rhombohedral SnSb2Te4 (R-3m), freestanding sheet, 2 layers thick / LDA / electron affinity 4.53 eV
diamond-cubic Ge (Fd-3m), (001) face, 10.0 Å slab, dangling bonds saturated with H / SCAN / electron affinity 3.50 eV
orthorhombic GaB2N3 (Imm2), (100) face, film thickness 6.8 Å / r2SCAN / electron affinity 3.50 eV
3R-WS2 (R3m), sheet, 1 layer / PBE / electron affinity 3.59 eV
rhombohedral CrSiTe3 (R-3), freestanding sheet, 1-layer / LDA (remark: doubtful: the k-points may have missed a band edge, or a crossing of bands) / electron affinity 4.70 eV
trigonal HgZn3S4 (P3m1), (11-20) face, film thickness 5.8 Å / PBE+D3(BJ) / electron affinity 3.87 eV
Ga3AsSb2 (P3m1), (11-20) surface, 8.6 Å film / revPBE / electron affinity 3.66 eV
MoS2, Mo(S)⁰ center in a sheet, cell size N_atoms = 36 / PBE (remark: doubtful) / electron affinity 4.49 eV
scheelite-type ThGeO4, (001) face, film thickness 11.5 Å / LDA / electron affinity 3.29 eV
rhombohedral SnSiGe2 (R3m), (11-20) face, 4.1 Å slab, dangling bonds saturated with H / PBEsol / electron affinity 3.11 eV
ZrSe2, sheet / r2SCAN / electron affinity 5.15 eV
monoclinic ZnSnO3 (C2/m), (001) face, film thickness 7.7 Å / PBE / electron affinity 6.02 eV
orthorhombic BaZnOS (Cmcm), (100) face, film thickness 5.9 Å / HSEsol / electron affinity 2.18 eV
W3SeS5, freestanding sheet / SCAN (remark: doubtful) / electron affinity 4.04 eV
monoclinic Bi3SbTe6 (Cm), freestanding sheet, 2 layers thick / r2SCAN (remark: doubtful) / electron affinity 4.35 eV
monoclinic AuAlAsBr (Cc), (010) face, film thickness 22.8 Å / HSE06@PBE / electron affinity 3.29 eV
sphalerite-type CdTe, (110) face, film thickness 11.7 Å / LDA / electron affinity 3.99 eV; vs measured: CdTe (zinc blende, F-43m): electron affinity = 4.3 eV
cotunnite (PbCl2) (Pnma), (100) face, film thickness 15.1 Å / LAK / electron affinity 2.63 eV
rhombohedral InGa2Al2As5 (R3m), (11-20) face, film thickness 6.1 Å / PBE / electron affinity 4.82 eV
rhombohedral Li2HCl (R-3m), (11-20) face, film thickness 5.0 Å / PBEsol / electron affinity 1.76 eV
orthorhombic Cd4HgTe5 (Imm2), (100) face, film thickness 9.2 Å / r2SCAN / electron affinity 3.78 eV
monoclinic GeP (C2/m), freestanding sheet, 2 layers thick / LDA / electron affinity 4.29 eV
trigonal MgCdSe2 (P3m1), (11-20) face, film thickness 6.4 Å / LDA / electron affinity 3.93 eV
rhombohedral BiAsSeTe2 (R3m), freestanding sheet, 2 layers thick / optB86b-vdW (remark: doubtful) / electron affinity 4.73 eV
Al2SeS, Cd(Al) center (next to 1 Al and 3 S) in a sheet, 7.14% Cd-doped / HSE06@PBE (remark: doubtful) / electron affinity 5.49 eV
orthorhombic ZnGeN2, (100) face, film thickness 13.5 Å / LDA / electron affinity 4.62 eV
tetragonal CdZn4Se5 (I-4m2), (100) face, film thickness 8.1 Å / PBE / electron affinity 3.72 eV
monoclinic SnGe2SeTe2 (Cm), (010) face, film thickness 6.3 Å / LDA / electron affinity 4.28 eV
rhombohedral SnGe3 (R3m), (11-20) face, 4.2 Å slab, dangling bonds saturated with H / r²SCAN+rVV10 / electron affinity 3.31 eV
monoclinic In4GaP4As (Cm), (010) face, film thickness 6.2 Å / HSE06@PBE / electron affinity 4.47 eV
Si3H, V(H)⁰ center in a sheet, cell size N_atoms = 32 / HSE06@PBE / electron affinity 3.98 eV
3R-InSe, freestanding sheet, 3 layers thick / r²SCAN+D3(BJ) / electron affinity 4.59 eV; vs measured: InSe (layered, R3m): electron affinity = 4.45 eV (few layers)